Computed values

1. MnFe2Ga (Fm-3m): r²SCAN (remark: not the ground state) DOS within ~0.2 eV of E_F 0.844 states/eV per atom, mean Fermi velocity ⟨v_F⟩ 2.846 10⁵ m/s, spin polarisation near the Fermi level -44.02 %, maximum local spin moment 2.780 μB
2. Pb5S2Se3 (I4/mmm): GW (G₀W₀@HSE06) theoretical bandgap 0.79 eV
3. AuCd (R-3m): GGA-PBEsol volume 18.2 Å³ per atom [experiment: AuCd (Pm-3m): volume 18.30 Å³/atom (diffraction)]
4. CoPt5 (P-62m): r²SCAN (remark: doubtful: the result may have an error that comes from the set-up or the analysis; without LO-TO splitting) highest phonon wavenumber at q = 0 (without LO–TO splitting) 170 cm-1
5. BaSrAg2S2Se (Cm): r2SCAN+D3(BJ) theoretical bandgap 1.34 eV
6. YAu2In (I4/mmm): r2SCAN+rVV10 theoretical bandgap 0.00 eV
7. TaVAl2 (P4/mmm): WC DOS within ~0.2 eV of E_F 0.581 states/eV per atom, mean Fermi velocity ⟨v_F⟩ 3.333 10⁵ m/s
8. PdAuMg (I4mm): HSE06 theoretical bandgap 0.00 eV
9. RbNaH2Cl4 (I422): mTASK theoretical bandgap 9.00 eV
10. γ′-NbCo3: r²SCAN intrinsic resistivity at 300 K 9.8 micro-ohm cm
11. AlCoF6 (R-3): GGA-PBEsol volume 11.6 Å³ per atom
12. V2MoAl (Ama2): r²SCAN DOS within ~0.2 eV of E_F 1.162 states/eV per atom
13. GaNbO4 (F-43m): HSE06 volume 24.8 Å³ per atom [experiment: GaNbO4 (C2): volume 12.59 Å³/atom (diffraction)]
14. TaMoRuPt (Ama2): SG4 theoretical bandgap 0.00 eV
15. K2WO4 (Fd-3m): GGA-PBEsol average electron effective mass 0.56 m_e
16. ScZr2AgCu2Al3 (Amm2): HSE06 volume 17.4 Å³ per atom
17. NaLa2C3O9F (P-6m2): SevenNet-l3i5 (machine-learned potential) volume 12.5 Å³ per atom
18. Cd2AsP3 (C2): PET-MAD-S 1.6 (machine-learned potential) ΔE_f -0.15 eV per atom
19. BaRh2Zn (C2/m): r²SCAN cell parameter a 7.707 Å, unit-cell parameter b 4.450 Å, unit cell dimension c 6.056 Å, mass density 7.213 g/cc, average distance from each atom to its closest neighbor 2.657 Å, average distance between Zn and its 6 nearest neighbours 2.574 Å
20. NaCs4NBr2 (R-3m): MACE-MPA-0 (machine-learned potential) ΔE_f -0.57 eV per atom
21. SiHF3 (Cmc21), at 3 GPa: DD-r2SCANH theoretical bandgap 13.78 eV
22. PbTe (P63/mmc), uniaxially strained by +1.6% along [11-20]: PBEsol0 theoretical min. direct gap 0.865 eV, elastic strain energy 1.050 meV per atom, uniaxial stress σ (positive in tension) 0.617 GPa [experiment: unstrained PbTe (rocksalt, Fm-3m): smallest direct gap 0.32 eV (300 K, direct)]
23. MgNiGa (I4mm): GGA-PBEsol Debye temperature Θ_D from the average sound velocity 381.4 K
24. Ti2ZnN MAX phase: HISS DOS within ~0.2 eV of E_F 0.308 states/eV per atom